Simulation summary

## Rb3SeS2 in Pbam, No. 55
r2SCAN+rVV10 results
rigidity modulus: 13 GPa
E: 32 GPa

## Bi2CoO5 in P-1, No. 2
r2SCAN+U+rVV10 results
mean atomic volume: 12.9 Å³/atom

## ZnTi2Se4 in Fd-3m, double counting: fixed, bands: pbesol, kelvin: 600
PBEsol+DMFT at 600 K with a fixed double counting results
magnetic-ion PDOS normalized to the total DOS at the poorer DMFT gap edge (0 when the gap is absent or determined by a wide band): 0.00 %

## Na2Ta4O11 in R-3c, No. 167
r2SCANh results
mean atomic volume: 11.9 Å³/atom
experiment: volume = 11.92 Å³/atom (293 K, diffraction)

## Mn2Os2O7 in I4_122, No. 98
HSE06 results
calculated lowest direct bandgap: 1.45 eV

## BaAgNiMn3F11 in R3c, No. 161
HSE06 results
calculated band-gap energy: 3.73 eV

## Y2PtP2S in P-3, No. 147
r2SCAN+rVV10 results
net spin moment: 0.00 Bohr magnetons per atom

## Y3AlSb4 in Pmn2_1, No. 31
r2SCAN+rVV10 results
D_calc: 5.48 g/cm^3
energy relative to the most stable decomposition products: 18 meV/atom
cohesive energy: 4.59 eV/atom
D(EF): 0.09 per eV per atom

## SrNb2O5 in Cmmm
r2SCAN+rVV10 results
mean atomic volume: 12.3 Å³/atom

## 2H-tungsten telluride in P6_3/mmc, No. 194, (0001) surface
r2SCAN+rVV10 results
surface energy γ: 0.20 J m-2

## V3S4 (trivanadium tetrasulfide) in Pnnm, No. 58
r2SCAN results
maximum local magnetic moment: 2.03 μ_B
magnetisation μ0M: 0.00 T
ferromagnetic stabilization energy relative to the lowest competing magnetic order: -108 meV per magnetic atom

## Rb2SCl4 in I4/mmm, No. 139
r2SCAN+rVV10 results
net spin moment: 0.00 Bohr magnetons per atom

## alpha-beryllium hydride
r2SCANh results
average E_des (full H2 desorption): 0.29 eV per molecule
maximum mass loss as H2: 18.28 %

## Fe2Ni2Ir in Cmcm, No. 63
r2SCAN results
formation energy per atom: -0.11 eV/atom

## inverse Heusler Fe2CoGe
r2SCAN results
formation energy per atom: -0.09 eV/atom

## Sc2PtAl in P4/mmm
r2SCAN results
D_calc: 7.03 g/cm^3
cohesive energy: 5.24 eV/atom
D(EF): 0.34 per eV per atom

## (H3O)Ru3O6(SO4)2 in R3m
r2SCAN+rVV10 results
resultant moment per magnetic site with spin orientations relaxed: 0.45 μ_B

## MnFeSi2 in P21, (11-1) surface
r2SCAN results
surface energy γ: 2.01 J m-2

## Ca2RuO5 in P2_1/c, No. 14
r2SCAN results
net spin moment: 0.00 Bohr magnetons per atom

## ilmenite-type zinc metastannate
r2SCAN results
rigidity modulus: 48 GPa
E: 131 GPa

## Ba4Zn3Fe2Ge3O16 in P2_1, No. 4
r2SCAN results
D_calc: 5.14 g/cm^3
energy relative to the most stable decomposition products: 13 meV/atom
cohesive energy: 5.06 eV/atom

## orthorhombic-I zirconium oxide
HSE06 results
calculated band-gap energy: 5.38 eV
experiment: ZrO2 (P21/c): band gap = 5.5 eV

## Fe2AlGe in I4/mmm, No. 139
r2SCAN results
maximum local magnetic moment: 2.24 μ_B
magnetisation μ0M: 0.00 T
unsigned degree of spin polarisation at EF: 0.00 %
ferromagnetic stabilization energy relative to the lowest competing magnetic order: -122 meV per magnetic atom

## FeNi in Pmma, No. 51
r2SCAN results
mean atomic volume: 11.3 Å³/atom
experiment: FeNi (P4/mmm): volume = 11.49 Å³/atom (diffraction)